{"compound": "HfN4Ti4Zr3", "space_group": "Pm", "system": "neutral Zr_i center, 24-atom cell", "method": "WC", "remark": "doubtful: the average over energy may be far from the value at the Fermi level itself, and can even change the other way", "near-Fermi-level density of states (DOS, window half-width ≈ 0.4 eV) [states/eV per atom]": 0.538}
{"compound": "LaPO4", "space_group": "P21/c", "system": "neutral H interstitial, 24-atom cell, from the pure elements", "method": "LDA", "remark": "doubtful: it includes the strain energy of another functional's geometry", "formation enthalpy [eV]": 3.1}
{"compound": "Al10CuMo4Ni", "space_group": "Pmmm", "system": "Sn_Al center (next to 6 Al, 2 Cu and 4 Mo), 1 in 20", "method": "r²SCAN+rVV10", "near-Fermi-level density of states (DOS, window half-width ≈ 0.4 eV) [states/eV per atom]": 0.368}
{"compound": "(110)-oriented AlPd5Zn4 surface", "space_group": "P4/mmm", "system": "8.6 Å film", "method": "HISS", "electron work function [eV]": 4.7}
{"compound": "Br6CaPb2", "system": "neutral V_Pb center in a sheet, 27-atom cell", "method": "PBEsol", "ionization energy [eV]": 6.8}
{"compound": "(11-20)-oriented Mo3Ti2 surface", "space_group": "R-3m", "system": "11.0 Å film", "method": "r²SCAN+SOC", "near-Fermi-level density of states (DOS, window half-width ≈ 0.2 eV) [states/eV per atom]": 1.005}
{"compound": "Bi2I2STe", "space_group": "Pm", "method": "PET-OMat-S+D3(BJ) (machine-learned potential)", "B0 [GPa]": 18}
{"compound": "TiMo3S8", "space_group": "Pmm2", "system": "neutral O interstitial, 24-atom cell, from the pure elements", "method": "LDA", "remark": "doubtful: it includes the strain energy of another functional's geometry", "formation enthalpy [eV]": -1.0}
{"compound": "Hf3Se8Ta", "space_group": "P2/m", "system": "two-dimensional structure, 2 layers", "method": "r²SCAN+SOC", "near-Fermi-level density of states (DOS, window half-width ≈ 0.2 eV) [states/eV per atom]": 0.296}
{"compound": "Mn6Mo2Si3W", "space_group": "C2/m", "method": "r²SCAN", "crystallographic density Dx [g/cm^3]": 9.191, "mean distance to the closest neighbouring atom [Å]": 2.489, "unit-cell parameter a [Å]": 8.185, "unit-cell edge length b [Å]": 5.684, "lattice constant c [Å]": 6.400, "conventional-cell β [°]": 106.6}
{"compound": "NbCo2Sn", "space_group": "Pmma", "system": "neutral Co vacancy (site 1 of 2), 32-atom cell, from the pure elements", "method": "PBEsol", "formation enthalpy [eV]": 0.2}
{"compound": "MoAl5", "space_group": "C2/c", "system": "Mn substituting for Mo, 1 in 6", "method": "HSE06", "near-Fermi-level density of states (DOS, window half-width ≈ 0.4 eV) [states/eV per atom]": 0.228, "spin polarization P close to the Fermi level [%]": 9.55, "net magnetic moment of the simulation cell (spin only) [μB]": 2.228, "maximum site-projected spin moment [μB]": 3.619}
{"compound": "Nb2Se3", "space_group": "P3m1", "system": "two-dimensional structure, 3 layers", "method": "rMS-RPBEl", "calculated energy band gap [eV]": 0.0, "measured": "bulk Nb2Se3 (P21/m): band gap = 0 eV (a metal, no gap)"}
{"compound": "CdMg4S8Zn3", "space_group": "P1", "method": "PBEsol", "E_form [eV atom⁻¹]": -1.1}
{"compound": "CoGe2Nb", "space_group": "P4/nmm", "method": "r²SCAN", "near-Fermi-level density of states (DOS, window half-width ≈ 0.4 eV) [states/eV per atom]": 0.565}
{"compound": "As4Cu2Fe2Sr3", "space_group": "P-3m1", "system": "neutral As_Fe center, 33-atom cell, from the pure elements", "method": "r²SCAN+rVV10", "remark": "doubtful: it includes the strain energy of another functional's geometry", "formation enthalpy [eV]": 0.7}